DFT results

PBEsol run on NbVCu2Ge4 [P4mm], neutral hydrogen interstitial defect, 32-atom cell finished: DOS within ~0.4 eV of EF = 0.337 states/eV per atom
r²SCAN run on Nb4Mo4O19N [I4mm] finished: DOS within ~0.4 eV of EF = 0.272 states/eV per atom
PBEsol run on Ba3Ru2O7 [I4/mmm], neutral barium monovacancy (9-fold site), 24-atom cell (remark: doubtful) finished: total spin magnetic moment of the cell = 6.595 μ_B
revPBE0 run on AgGaTe2 [I-42d] finished: calculated width of the largest electronic gap close to EF = 1.796 eV, calculated E_gap (HOMO-LUMO) = 1.796 eV [lab value: band gap 1.32 eV]
vdW-DF-cx run on RhAl2 [Fm-3m] finished: DOS within ~0.4 eV of EF = 0.450 states/eV per atom
HISS run on HfTi2Al4 [I4/mmm], (101) surface, 4.1 Å film (remark: doubtful: it includes the strain energy of another functional's geometry) finished: specific surface energy = 1.98 J m⁻²
PET-OMAD-S (machine-learned potential) run on CuZnAs [F-43m] finished: lowest ω_opt(Γ) (< 0 if imaginary) = 124.7 1/cm
PBEsol run on Au5Al [P-62m], neutral Al-on-Au antisite (next to 2 Al and 10 Au), 36-atom cell finished: mean radial shift ⟨Δr⟩ of the defect's first neighbours (negative if inward) = -0.038 angstrom, largest atomic shift in the host crystal = 0.219 angstrom
HSE06 run on ZrTi4 [I4/m], (001) surface, 8.3 Å film finished: DOS within ~0.2 eV of EF = 1.206 states/eV per atom
TASK run on GaSe [P-6m2], Pb substituting for Se (site 2 of 2), 1 in 16 (remark: doubtful) finished: calculated width of the largest electronic gap close to EF = 0.675 eV [lab value: undoped GaSe (P-6m2): band gap 1.94 eV (band-edge photoluminescence peak)]
r²SCAN run on RuCo2Ni3Al6 [P2/m] finished: V/N = 11.9 A^3/atom
PBEsol run on hcp Co [P63/mmc] finished: a-axis lattice constant = 2.458 angstrom, c = 3.968 angstrom [lab value: a = 2.51 Å (hcp, 298 K)]
HISS run on Ca2MgAu3Al4 [C222], substitutional tin on the aluminum site (site 3 of 3), 1 in 12 finished: DOS within ~0.4 eV of EF = 0.410 states/eV per atom
HSE06 run on CdHgZnSe3 [Cm], (010) surface, 8.4 Å film finished: calculated Eg = 1.98 eV
r2SCAN+SOC run on MgPd7As2Te2 [I4/mmm], substitutional phosphorus on the arsenic site, 1 in 4 (remark: doubtful: it includes the strain energy of another functional's geometry) finished: ΔE_sub = -0.29 eV
LDA run on AgAsO3 [C2/m] finished: heat of formation = -1.01 eV/atom
PBEsol run on Cu2SnS3 [Fdd2], (010) surface, 11.4 Å film finished: valence band maximum below the vacuum level = 4.92 eV [lab value: Cu2SnS3 (Cc): ionisation energy 5.18 eV (powder, photoemission yield spectroscopy)]
HISS run on Y4ScS4 [I4/m], (110) surface, 11.9 Å film finished: DOS within ~0.2 eV of EF = 0.547 states/eV per atom
LDA run on InGa2BP4 [Amm2] finished: calculated Eg = 0.23 eV
r²SCAN run on TiRuAl5 [P4/mmm] finished: a-axis lattice constant = 4.115 angstrom, c = 6.621 angstrom
HSE06 run on KBaBi, (11-20) film, about 12 Å thick, with Rb for the outermost K finished: calculated Eg = 0.18 eV
LDA run on NaCl-type neptunium arsenide, substitutional germanium on the arsenic site, 1 in 16 finished: DOS within ~0.4 eV of EF = 3.332 states/eV per atom, spin polarization near the Fermi level = 89.41 %, total spin magnetic moment of the cell = 59.67 μ_B, largest atomic spin magnetic moment = 3.340 μ_B
r²SCAN run on HfCrRuAl [F-43m], (110) surface, 11.0 Å film finished: largest atomic spin magnetic moment = 3.588 μ_B
r²SCAN run on VMnIr2 [P4/mmm], neutral iridium monovacancy, 32-atom cell (remark: doubtful) finished: mean radial shift ⟨Δr⟩ of the defect's first neighbours (negative if inward) = -0.023 angstrom, largest atomic shift in the host crystal = 0.133 angstrom